At the PBEsol level, TaWMoP3 (P-6) shows a resistivity times mean free path, ρλ (along c) of 16.88 10⁻¹⁶ Ω m². At the PBEsol level, Sc2O3 (C2/m) shows an electron effective mass of 2.46 m_e. At the PBEsol level, ordered Mg0.5Zn0.5O (P4/mmm) (+3% [110] uniaxial strain) (remark: without LO-TO splitting) shows a highest zone-center phonon of 510 cm-1. At the PBE level, BaAg2SnS4 (I222) shows a volume of 26.2 Å³/atom. Measurements on it find a volume of 24.78 Å³/atom (diffraction).